DFT results

Task: estimate the DFT-r2SCAN result for Rb2Li2TeSe [Imma] (-1% uniaxial strain along [001]).
Answer: lattice constant a 6.789 Å, lattice constant b 6.831 Å, lattice constant c 15.31 Å, density 3.661 g/cm³, mean distance to the nearest neighbour 2.991 Å and shortest distance from Te to its first shell of neighbours 2.891 Å

Q: What does DFT-r2SCAN give for CSi4Sn [Imm2]?
A: The lattice constant a is 3.668 Å, the lattice constant b is 3.780 Å, the lattice constant c is 16.05 Å, the density is 3.629 g/cm³ and the mean distance to the nearest neighbour is 2.221 Å.

In the lab, unstrained HfO2 (phase not stated) shows a density of 10.2 g/cm³.
Task: estimate the DFT-r2SCAN result for rutile HfO2 (+1% biaxial strain in the (001) plane).
Answer: lattice constant a 4.865 Å, lattice constant c 3.187 Å, density 9.269 g/cm³, mean distance to the nearest neighbour 2.083 Å, shortest distance from O to its first shell of neighbours 2.083 Å and longest distance from O to its first shell of neighbours 2.098 Å

Q: What does DFT-r2SCAN give for Cu2LaNi3 [P6/mmm] (+1.2% biaxial strain in the (0001) plane)?
A: The lattice constant a is 5.110 Å, the lattice constant c is 3.895 Å, the density is 8.336 g/cm³, the mean distance to the nearest neighbour is 2.527 Å, the shortest distance from Cu to its first shell of neighbours is 2.443 Å and the longest distance from Cu to its first shell of neighbours is 2.443 Å.

Q: What does DFT-HSE06 give for ordered Cd0.25Hg0.25Zn0.5Te [Cm]?
A: The lattice constant a is 16.63 Å, the lattice constant b is 4.477 Å, the lattice constant c is 7.781 Å, the density is 6.172 g/cm³, the mean distance to the nearest neighbour is 2.711 Å and the β of the conventional cell is 117.6 °.

As measured, unstrained S3Sc2 (Fddd) has a density of 2.91 g/cm³.
Q: What does DFT-r2SCAN give for S3Sc2 [R-3c] (-0.8% biaxial strain in the (11-20) plane)?
A: The lattice constant a is 6.427 Å, the lattice constant c is 17.48 Å, the density is 2.942 g/cm³, the mean distance to the nearest neighbour is 2.544 Å, the shortest distance from S to its first shell of neighbours is 2.544 Å and the longest distance from S to its first shell of neighbours is 2.616 Å.

Experimentally, Cr3Si (Pm-3n) has a = 4.56 Å (cubic) and a density of 6.45 g/cm³ (cubic, theoretical density).
Task: estimate the DFT-r2SCAN result for Cr3Si [Pm-3n].
Answer: lattice constant a 4.480 Å, density 6.800 g/cm³, mean distance to the nearest neighbour 2.306 Å, shortest distance from Si to its first shell of neighbours 2.504 Å and longest distance from Si to its first shell of neighbours 2.504 Å

In the lab, CaSi2 (hexagonal, R-3m) at ambient pressure shows a density of 2.456 g/cm³.
Q: What does DFT-r2SCAN give for AlB2-type CaSi2 (at 2.5 GPa)?
A: The lattice constant a is 4.005 Å, the lattice constant c is 4.232 Å, the density is 2.719 g/cm³, the mean distance to the nearest neighbour is 2.586 Å, the shortest distance from Si to its first shell of neighbours is 2.312 Å and the longest distance from Si to its first shell of neighbours is 2.312 Å.

Q: What does DFT-r2SCAN give for Tl3VO4 [Imm2]?
A: The lattice constant a is 5.881 Å, the lattice constant b is 8.235 Å, the lattice constant c is 6.495 Å, the density is 7.686 g/cm³, the mean distance to the nearest neighbour is 2.013 Å and the shortest distance from V to its first shell of neighbours is 1.706 Å.

Task: estimate the DFT-r2SCAN result for As2AuCs4Cu [C2/m] (-0.75% uniaxial strain along [100]).
Answer: lattice constant a 7.736 Å, lattice constant b 11.21 Å, lattice constant c 6.607 Å, density 5.459 g/cm³, mean distance to the nearest neighbour 3.002 Å and shortest distance from As to its first shell of neighbours 2.323 Å

As measured, Cu3PS4 (Pmn21) has a = 7.282, b = 6.339, c = 6.075 Å (diffraction, on the paper's own axes).
Q: What does DFT-r2SCAN give for enargite-type Cu3PS4 (-0.8% biaxial strain in the (001) plane)?
A: The lattice constant a is 7.164 Å, the lattice constant b is 6.240 Å, the lattice constant c is 6.066 Å, the density is 4.285 g/cm³, the mean distance to the nearest neighbour is 2.150 Å and the shortest distance from S to its first shell of neighbours is 2.075 Å.

Task: estimate the DFT-PBEsol result for CuInSn [P2_1/m].
Answer: lattice constant a 4.924 Å, lattice constant b 4.112 Å, lattice constant c 6.315 Å, density 7.763 g/cm³, mean distance to the nearest neighbour 2.635 Å and β of the conventional cell 96.26 °